rhombohedral Na3LuF6 (R3) by DFT (r2SCAN) → V/N 14.1 Å³ per atom
tetragonal NbPt (P4/mmm) by DFT (r2SCAN) → mass per unit volume 14.80 g/cm³, ΔE vs. competing phases -56 meV per atom, atomisation energy per atom 6.77 eV per atom, DOS at E_F 0.56 per eV per atom
orthorhombic Li2SiO3 (Cmc2_1) by DD-r2SCANH → calculated VBM–CBM gap 9.62 eV
cubic Lu2IrPd (Fm-3m) by DFT (r2SCAN) → mass per unit volume 14.07 g/cm³, ΔE vs. competing phases -36 meV per atom, atomisation energy per atom 6.00 eV per atom, DOS at E_F 0.41 per eV per atom
Cs2Pd3S4 (Fmmm) by DFT (r2SCAN) → V/N 27.0 Å³ per atom; vs observed: Cs2Pd3S4 (C2/m): volume = 25.94 Å³/atom (diffraction)
tetragonal Rb2PtCl4 (P4/mmm) by r2SCAN+rVV10 → mass per unit volume 3.87 g/cm³, ΔE vs. competing phases 28 meV per atom, atomisation energy per atom 3.49 eV per atom
KLiAl2Sb2 (P-6m2) by hybrid DFT (HSE06) → calculated E_g^dir 1.82 eV
orthorhombic SrUO4 by DFT (r2SCAN) → mass per unit volume 7.22 g/cm³, atomisation energy per atom 6.54 eV per atom
rosiaite (PbSb2O6) by DD-r2SCANH with spin-orbit coupling → calculated VBM–CBM gap 4.14 eV; vs observed: band gap = 3.54 eV (powder, UV-vis diffuse reflectance)
TiFe3 (Fm-3m) by DFT (r2SCAN) → maximum magnetic moment on an individual atom 2.70 μ_B, μ_0M_s 1.27 T, magnitude of the spin polarisation of the Fermi-level density of states 50 %
Ti3AsSe3 (P63/m) by DFT (r2SCAN) → net spin moment 0.13 μB/atom
Na2Be2AsP (Pmmn), temperature: 300, mass of: As, mass: 31.0 by Boltzmann equation in r2SCAN, with As's mass set to 31 → relative coherence contribution to the lattice thermal conductivity at 300 K (BTE, r2SCAN, one element's mass changed) 1 %, r2SCAN BTE 4ph share of heat-carrying phonon scattering at T = 300 K with mass substitution on one element 21 %, phonon MFP at 50% κ_L accumulation at 300 K from the r2SCAN BTE with the atomic mass of one element modified 19.3 nm
PbMgTa2O6 (R3), wavelength: 633, thickness: 200 by PBEsol, for the best-conducting or the mean polarisation (remark: above a zero of ε1 at 0.25 eV that is too damped to count) → lowest plasmon energy (best-conducting or mean polarization) 2.41 eV
YIrC (P213) by DFT (r2SCAN) → enthalpy of formation -0.51 eV per atom
CuBeAl (Imma) by DFT (r2SCAN) → V/N 11.3 Å³ per atom
rhombohedral InGa3Se4 (R3m) by r2SCAN+rVV10 → electron DOS mass 0.14 m₀, minimum directional electron effective mass 0.15 m₀, effective electron mass m_n* in the direction of largest mass 0.15 m₀, energy separation to the next conduction band at the CBM 0.34 eV, hole density-of-states effective mass 0.68 m₀, minimum eigenvalue of the hole effective-mass tensor 0.14 m₀
BiCd2O2(AsO4) (Cmc21) by DFT (r2SCAN) (remark: without LO-TO splitting) → highest Γ-point phonon frequency 823 cm⁻¹
monoclinic BaS2 (C2/c) by DFT (r2SCAN) → optical dielectric constant 4.61, minimum optical phonon frequency at q = 0 68 cm⁻¹, highest phonon frequency at Γ with the non-analytical term correction 472 cm⁻¹
monoclinic ZrCu (P2_1/m) by DFT (r2SCAN) → mass per unit volume 7.37 g/cm³, ΔE vs. competing phases 30 meV per atom, atomisation energy per atom 4.93 eV per atom, DOS at E_F 0.84 per eV per atom; vs observed: ZrCu (amorphous): density = 7.3 g/cm³
SrCu2SiSe4 (I222) by DFT (PBE) → V/N 24.2 Å³ per atom
orthorhombic Cu2ZnGa (Pnma) by DFT (PBEsol) → fully quasi-harmonic average linear thermal expansivity at 300 K using the PBEsol functional 22.6 ×10⁻⁶ K⁻¹, proportion of the positive thermal expansion contribution cancelled by negative-Grüneisen phonons at 300 K in PBEsol 0.0 %
hexagonal Li3RaHg2 (P6/mmm) by r2SCAN, from the optical spectrum → ω_p,intra 4.65 eV
trigonal CsSrBiO3 (P3), temperature: 300 by Boltzmann equation in PET-MAD, on a structure that the potential relaxed and DFT didn't → isotropic average of the lattice thermal conductivity κ_l at 300 K from MLP-based BTE calculations 1.22 W m-1 K-1, largest principal value of the lattice thermal conductivity tensor at 300 K (machine learning interatomic potential, phonon BTE) 1.55 W m-1 K-1, lattice thermal conductivity along the least conductive direction at 300 K (BTE, machine-learned potential) 0.54 W m-1 K-1, κ_ph anisotropy ratio (max/min, 300 K, MLFF + BTE) 2.86, orientation-averaged phonon thermal conductivity at 300 K excluding phonon-isotope scattering (BTE with MLIP force constants) 1.22 W m-1 K-1, mode-averaged relative phonon linewidth ⟨Γ/ω⟩ (MLFF + BTE, 300 K) 5.2 %
Ca2Pd4As3 (I-4m2) by DFT (r2SCAN) → calculated VBM–CBM gap 0.00 eV
hexagonal CsLaO2 (P6_3/mmc) by a calculation of effective masses (r2SCAN on HSE06's structure, without spin-orbit coupling) → minimum eigenvalue of the hole effective-mass tensor 2.63 m₀, maximum eigenvalue of the hole effective-mass tensor 2.75 m₀, vertical energy spacing from the valence band edge to the next band below 0.25 eV, smallest splitting between the lowest and next conduction bands near the conduction band minimum 0.41 eV, minimum splitting between the top two valence bands near the VBM 0.00 eV, splitting between the spin-up and spin-down conduction band minima 0.00 eV
orthorhombic NaBF4 (Pnma) by DFT (r2SCAN) → optical dielectric constant 1.78, wavenumber of the softest optical phonon -35 cm⁻¹, highest phonon frequency at Γ with the non-analytical term correction 1190 cm⁻¹
β-LiGaO2 by G0W0@r2SCAN → calculated minimum direct gap minus fundamental gap from G0W0, excluding exciton binding 0.00 eV
monoclinic HfZrO4 (P2_1/c) by DFT (r2SCAN) → optical dielectric constant 4.91, minimum optical phonon frequency at q = 0 94 cm⁻¹, highest phonon frequency at Γ with the non-analytical term correction 785 cm⁻¹, mean wavenumber of the polar vibrational modes 261 cm⁻¹, ionic dielectric constant ε_ion 17.6
tetragonal Sr4Bi2O (I4mm) by DFT (r2SCAN) → optical dielectric constant 8.08
2H-PbI2 (P-3m1), carriers: electrons by PBEsol, with the gap widened to HSE06's → high-frequency dielectric constant with the band gap corrected to the HSE06 value 5.7, static dielectric constant ε_0 with a scissor correction to the HSE06 gap 18.1
trigonal ZrSeS (P3m1) by DFT (r2SCAN) → conduction-band effective mass 0.71 m₀
tetragonal Na2SrTa2O7 (I4/mmm) by DFT (r2SCAN) (remark: or more) → effective electron mass m_n* in the direction of largest mass 50 m₀